Formula, Symmetry, System, experimental value, Theory, Remark, Result
CuBiSeCl2, Cmcm, on the lattice of CuBiSCl2, "unstrained CuBiSeCl2 (Pnma): band gap = 1.33 eV (powder, 300 K, diffuse reflectance)", HSE06, -, calculated band gap Eg 1.92 eV
TaVN2, P-6, +0.75% uniaxial strain along [1-100], -, PBE, -, unit-cell edge length a 5.110 Å; length of lattice vector c 5.637 Å; ρ 10.21 g/cm^3; mean NN distance 2.019 Å; minimum distance from V to its nearest neighbors 1.929 Å; maximum first-shell V–neighbour separation r_max 2.097 Å
ordered Mo0.5W0.5S2, -, "nanosheet, +6% biaxial strain in its plane", -, PBEsol, -, mean NN distance 2.435 Å; thickness excluding van der Waals radii 3.006 Å; minimum distance from S to its nearest neighbors 2.429 Å; maximum first-shell S–neighbour separation r_max 2.452 Å
Ir2Co3Ni, C2/m, -1.2% uniaxial strain along [001], -, PBEsol, -, atomic volume 11.7 Å³/atom
CoAgAl2, P4/mmm, "-3.6% biaxial strain in the (001) plane, other dimensions held", -, PBEsol, -, net magnetization 0.10 Bohr magnetons per atom
Zn5HgTe6, P3m1, -, -, MACE-MPA-0 (machine-learned potential), -, bulk modulus 45 GPa
Re2SSe2Te, P3m1, -, -, LDA, -, net magnetization 0.00 Bohr magnetons per atom
ordered Sc0.5Ga0.5N, P3m1, -, -, vdW-DF2, -, atomic volume 14.1 Å³/atom
ordered Sn0.5Ge0.5S2, -, "nanosheet, +1% uniaxial strain in its plane, at right angles to a shortest lattice vector", -, WC, -, calculated band gap Eg 0.93 eV
ZnNi3O4, R-3m, +2% biaxial strain in the (0001) plane, -, PBE, -, maximum site-projected spin moment 1.335 Bohr magnetons
hexagonal BN, -, -, -, LDA, -, conduction-band effective mass 0.50 mₑ
SnS2, -, nanosheet, -, PBE, -, average in-plane Young's modulus of the sheet 65.93 N/m
K2TaNbO6, Fm-3m, -, -, PBEsol, without LO-TO splitting, maximum zone-center phonon frequency (no LO-TO splitting) 899 cm-1
HgMnS2, Cm, -, -, AM05, -, conduction-band effective mass 0.18 mₑ
ordered VSe0.5Te0.5, C2/m, -, -, PBEsol, doubtful, unit-cell edge length a 13.50 Å
ScPb2BiO6, Imm2, -, -, r²SCAN, -, calculated band gap Eg 1.82 eV
stishovite (SiO2), P4_2/mnm, "+2.4% uniaxial strain along [110], other dimensions held", -, PBE, -, mean NN distance 1.778 Å; minimum distance from O to its nearest neighbors 1.771 Å; maximum first-shell O–neighbour separation r_max 1.893 Å
Ba3Sn2TiO9, P4/mmm, "+1.6% biaxial strain in the (100) plane, other dimensions held", -, PBEsol, doubtful, mh* (harmonic average over directions) 1.772 mₑ
ordered Sn0.125Ge0.125Si0.75, R3m, -, -, PW91, -, bulk modulus 75 GPa
Mn6Ga2CN, P4/mmm, -, -, PET-OMat-S (machine-learned potential), -, atomic volume 10.9 Å³/atom
wurtzite AlN, P63mc, "+3% biaxial strain in the (0001) plane, other dimensions held", unstrained AlN (P63mc): band gap = 6.19 eV (7 K), GW (G0W0 from LDA), -, calculated Eg^dir 5.161 eV
BaHfSi3O9, P-6c2, +0.8% biaxial strain in the (0001) plane, -, r²SCAN, -, mh* (harmonic average over directions) 2.855 mₑ; E(ε) − E(0) 0.826 meV/atom; mean in-plane stress (negative in compression) 1.435 GPa
K2W3O9, P-3m1, -0.5% uniaxial strain along [11-20], -, PBEsol, -, density of electronic states g(E) within roughly 0.4 eV on either side of the Fermi level 0.164 states/eV per atom; E(ε) − E(0) 0.321 meV/atom; axial stress under uniaxial loading (tensile positive) -1.452 GPa
ordered Ge2.5Si0.5N4, I-4, -, -, PET-OMAD-S+D3(BJ) (machine-learned potential), without LO-TO splitting, maximum zone-center phonon frequency (no LO-TO splitting) 879 cm-1
K2NaV3F12, R-3m, -, -, PBE+U, -, maximum site-projected spin moment 1.900 Bohr magnetons
Ru3Co2, P-3m1, -, -, LDA (VWN), -, density of electronic states g(E) within roughly 0.2 eV on either side of the Fermi level 1.549 states/eV per atom; spin polarisation of the electronic states near the Fermi level -24.72 %; maximum site-projected spin moment 0.722 Bohr magnetons
HfNb4C2N3, R3m, -, -, PBE, doubtful: it includes the strain energy of another functional's geometry, enthalpy of formation -1.00 eV per atom
CsHSO4, P2_1/c, -1.6% uniaxial strain along [100], -, LDA, -, conduction-band effective mass 0.51 mₑ
TiCoIr, Imma, -, -, SevenNet-l3i5 (machine-learned potential), -, "Hill-averaged shear modulus GH 61.77 GPa; E_Hill 168.2 GPa; Hill-averaged Poisson ratio 0.362; speed of sound (longitudinal, polycrystalline) 4.923 km/s; transverse elastic wave velocity in the polycrystal 2.292 km/s; Debye characteristic temperature from elastic data 318.2 K"
ordered Ga0.625Al0.375N, Cm, -, -, PBE, -, atomic volume 11.3 Å³/atom
TiS2, P6_3/mmc, at 4 GPa, -, LDA, doubtful: it includes the strain energy of another functional's geometry, enthalpy with the P42/nmc phase taken as zero -155.8 meV/atom
BaCaFeNbO6, F-43m, on the lattice of SrCaFeNbO6, -, LAK, -, maximum site-projected spin moment 4.168 Bohr magnetons